Computed values

crystal; symmetry; case; functional; remark; result; expt.
ordered GeTe₀.₅Se₀.₅; -; nanosheet, +2% uniaxial strain along the shortest lattice vector, other dimensions fixed; DFT (PBE); doubtful: the k-points may have missed a band edge, or a crossing of bands; theoretical bandgap energy 1.0 eV; -
MoW₃S₅Se₃; Cm; -; PBE+D3(BJ); -; "unit-cell parameter a 25.38 Å; b lattice parameter 3.200 Å; c-axis lattice parameter 5.540 Å; calculated density 7.900 g/cc; mean nearest-neighbour distance 2.436 Å; angle β between the conventional lattice vectors a and c 102.6 deg"; -
MnS; I-4m2; -0.75% equibiaxial strain in (001); DFT (PBE); -; "largest local magnetic moment (spin contribution) 4.009 Bohr magnetons; E(ε) − E(0) 0.448 meV/atom; average in-plane stress (tensile positive) -0.432 GPa"; unstrained MnS (α, Fm-3m): ordered moment = 5 μB (for Mn, 4.2 K)
Ga3N2As; P3m1; -; PET-MAD-S 1.6 (machine-learned potential); -; average volume per atom 15 Å3/atom; -
MoSTe; P6₃mc; -; HSE06@PBE; -; theoretical minimum direct band gap 1.847 eV; -
SnO; -; nanosheet, +1.6% in-plane uniaxial strain perpendicular to the shortest lattice vector; DFT (PBEsol); -; ionisation energy 5.5 eV; -
Ti3Co3GeSi2; P-62m; -0.8% biaxial strain in the (0001) plane; MACE-MPA-0 (machine-learned potential); -; "E(ε) − E(0) 0.963 meV/atom; average in-plane stress (tensile positive) -1.489 GPa"; -
ferrite (Fe); -; -; DFT (PBE); -; magnetic moment 2.2 μB per atom; saturation moment per atom = 2.22 μB (ground state)
ZrHf₅C₂N₄; P-3m1; -; MACE-MPA-0 (machine-learned potential); -; average volume per atom 12 Å3/atom; -
Fe3Co2Ni7; P-4m2; -; MEAM (force field); -; "shear modulus (VRH average) 90.88 GPa; VRH Young's modulus 235.6 GPa; C11 283.8 GPa; C12 144.9 GPa; C13 148.2 GPa; C33 284.9 GPa"; -
L12 Ni₃Pt; -; at p = 4 GPa; DFT (PBE); -; "average DOS within approximately ±0.2 eV of the Fermi level 1.558 states/eV per atom; spin polarization near the Fermi level -68.41 %; largest local magnetic moment (spin contribution) 0.716 Bohr magnetons"; -
Li2AgAuPd2O4; Pmm2; +1% biaxial strain in the (100) plane; PET-OMat-S (machine-learned potential); -; average volume per atom 13 Å3/atom; -
InLi₃N₂; I4₁/amd; -; DFT-LDA; doubtful: it includes the strain energy of another functional's geometry; heat of formation -0.3 eV per atom; -
NaAgO; P4/nmm; -; SevenNet-l3i5 (machine-learned potential); -; ΔE vs. F-43m order -47.26 meV/atom; -
LaLuO3; P3m1; -; r2SCAN meta-GGA; -; directionally averaged hole effective mass (harmonic mean) 1.252 m0; -
Cs₃FBr₂; P-6m2; -; HSE03; -; theoretical bandgap energy 5.1 eV; -
ordered V₃Sn₀.₅Ge₀.₅; P-6m2; -; optB86b-vdW; -; average DOS within approximately ±0.2 eV of the Fermi level 1.244 states/eV per atom; -
NbP; I4₁md; -3% equibiaxial strain in (001); PET-MAD-S 1.6 (machine-learned potential); -; average volume per atom 15 Å3/atom; -
SnZnO₃; R32; +2% equibiaxial strain in (0001); DFT (PBEsol); -; "unit-cell parameter a 5.383 Å; c-axis lattice parameter 13.97 Å; calculated density 6.593 g/cc; mean nearest-neighbour distance 2.052 Å; minimum first-shell distance around Sn 2.054 Å; longest Sn bond length in the first coordination shell 2.155 Å"; -
FeMn₃Si₄; R3; -; DFT (PBE); -; heat of formation -0.5 eV per atom; -
Zn₂MgO₃; Cm; ordered Cm structure with 39% unlike-atom pairs; PBE0@PBE; -; theoretical bandgap energy 3.8 eV; Zn2MgO3 (alloy, P63mc): band gap = 3.99 eV (film, optical transmission)
MnZnS2; Cm; -; HSE06 hybrid DFT; -; largest local magnetic moment (spin contribution) 4.350 Bohr magnetons; -
Tl₂PdSi₂; P-3m1; -; DFT (PBE); doubtful: it includes the strain energy of another functional's geometry; heat of formation 0.2 eV per atom; -
ScPb2TaO6; Pmm2; +2% biaxial strain in the (001) plane, other dimensions held; CHGNet 0.3.0 (machine-learned potential); -; "E(ε) − E(0) 9.928 meV/atom; average in-plane stress (tensile positive) 5.354 GPa"; -